Q: What does HSE06 give for BaCdGaF7 (space group C2/c)?
A: The atomic volume is 14 Å³/atom.
Measurements on it find a volume of 13.90 Å³/atom (293 K, diffraction).